Computed values

calciotantite (CaTa4O11), Zr_Ta (site 2 of 2), 1 out of 8 by PBE0 -> computed largest eigenvalue gap in the neighborhood of the Fermi level 2.939 eV, computed occupied-unoccupied gap 2.838 eV, total spin magnetic moment of the cell 1 μB, largest atomic spin magnetic moment 0.445 μB [lab value: undoped CaTa4O11 (P6322): band gap 4.4 eV (powder)]
antimony triselenide, S_Se (site 1 of 2) in a sheet, 1 out of 18 by HSE06 -> computed largest eigenvalue gap in the neighborhood of the Fermi level 1.718 eV, computed occupied-unoccupied gap 1.718 eV
Mg2Pb2Se3Te [P1, #1], Se_i (q = 0), 32-atom simulation cell by DD-RSH-CAM -> computed largest eigenvalue gap in the neighborhood of the Fermi level 1.692 eV, computed occupied-unoccupied gap 1.692 eV
In3GaAl4P8 [P3m1, #156], Vac_P (q = 0) (site 3 of 8), 48-atom simulation cell by HSE06 (remark: doubtful) -> computed largest eigenvalue gap in the neighborhood of the Fermi level 0.673 eV, total spin magnetic moment of the cell 1 μB
Ca6ZrSe8 [Fm-3m] by HSE03 -> computed largest eigenvalue gap in the neighborhood of the Fermi level 2.346 eV, computed occupied-unoccupied gap 2.346 eV
NaSc2BiO6 [R3], neutral Na-on-Bi antisite, 40-atom cell by r²SCAN0 (remark: doubtful) -> computed largest eigenvalue gap in the neighborhood of the Fermi level 1.799 eV
Ba2ZnO3 [C2/c], Mn substituting for Zn, 1 in 4 by HSE06 -> computed largest eigenvalue gap in the neighborhood of the Fermi level 3.225 eV, computed occupied-unoccupied gap 3.225 eV, total spin magnetic moment of the cell 5 μB
palmierite-type strontium orthovanadate, Hf_V, 1 out of 4 by HISS -> computed largest eigenvalue gap in the neighborhood of the Fermi level 4.658 eV, total spin magnetic moment of the cell 1 μB, largest atomic spin magnetic moment 0.283 μB [lab value: undoped Sr3V2O8 (R-3m): band gap 3.45 eV (powder, 295 K, UV-visible diffuse reflectance)]
ZrSHCl [R3m, #160], Cl_i (q = 0), 28-atom simulation cell by DD-RSH-CAM -> computed largest eigenvalue gap in the neighborhood of the Fermi level 2.791 eV, computed occupied-unoccupied gap 0.000 eV
La3AgSnS7 [P63, #173] by r²SCAN -> computed largest eigenvalue gap in the neighborhood of the Fermi level 2.401 eV, computed occupied-unoccupied gap 2.401 eV
BaSb2B2O7 [R32], Hf substituting for Sb, 1 in 8 by r²SCAN+D3(BJ) (remark: doubtful: the moment doesn't fit the electron count, so bands are partly filled on this k-mesh) -> computed largest eigenvalue gap in the neighborhood of the Fermi level 2.600 eV, computed occupied-unoccupied gap 0.000 eV
BaLa2Te4 [Cmcm, #63] by HSE06 -> computed largest eigenvalue gap in the neighborhood of the Fermi level 1.369 eV, computed occupied-unoccupied gap 1.369 eV
Ga2Al2As3Sb [Cmm2, #35], Vac_As (q = 0) (site 2 of 2), 32-atom simulation cell by PBEsol+D3 -> computed largest eigenvalue gap in the neighborhood of the Fermi level 0.210 eV, computed occupied-unoccupied gap 0.000 eV
YScO4 [Cm], Ti substituting for Y, 12.5% Ti by HISS (remark: doubtful) -> computed largest eigenvalue gap in the neighborhood of the Fermi level 4.103 eV
MgCd2HgSe4 [I-42m, #121], Ga_Mg, x_Ga = 20% by PBEsol -> computed largest eigenvalue gap in the neighborhood of the Fermi level 0.445 eV, computed occupied-unoccupied gap 0.000 eV
In6Ga2P3As5 [P1, #1], Vac_Ga (q = 0) (next to 1 As and 3 P), 32-atom simulation cell by SCAN+rVV10 -> computed largest eigenvalue gap in the neighborhood of the Fermi level 0.368 eV, computed occupied-unoccupied gap 0.000 eV
MgCd2HgTe4 [Amm2], Ga substituting for Cd, 1 in 8 by HSE06 -> computed largest eigenvalue gap in the neighborhood of the Fermi level 0.885 eV, computed occupied-unoccupied gap 0.000 eV
LaBiO3 [P21/c, #14] by HSE06 -> computed largest eigenvalue gap in the neighborhood of the Fermi level 2.825 eV, computed occupied-unoccupied gap 2.825 eV
Sn7Si5 [Pm], neutral Sn-on-Si antisite (site 4 of 5), 24-atom cell by HSE06 -> computed largest eigenvalue gap in the neighborhood of the Fermi level 0.553 eV, computed occupied-unoccupied gap 0.553 eV
Al6N5As [R3] by HISS -> computed largest eigenvalue gap in the neighborhood of the Fermi level 3.970 eV, computed occupied-unoccupied gap 3.970 eV
CdZn3S2Te2 [Pm, #6], Te_Cd (q = 0), 32-atom simulation cell by PBEsol -> computed largest eigenvalue gap in the neighborhood of the Fermi level 0.775 eV, computed occupied-unoccupied gap 0.775 eV
HfTi2GeO8 [Pmm2, #25], Sb_Ge, 1 out of 4 by HSE06 -> computed largest eigenvalue gap in the neighborhood of the Fermi level 3.673 eV, computed occupied-unoccupied gap 0.000 eV
orthorhombic copper zinc silicon sulfide, In_Zn, 1 out of 4 by r²SCAN -> computed largest eigenvalue gap in the neighborhood of the Fermi level 0.564 eV, computed occupied-unoccupied gap 0.169 eV [lab value: undoped Cu2ZnSiS4 (wurtz-stannite, Pmn21): band gap 2.97 eV (300 K, indirect)]
YLuGe2O7 [C2, #5], S_O (site 3 of 4), 1 out of 21 by PBE0 -> computed largest eigenvalue gap in the neighborhood of the Fermi level 5.885 eV, computed occupied-unoccupied gap 5.885 eV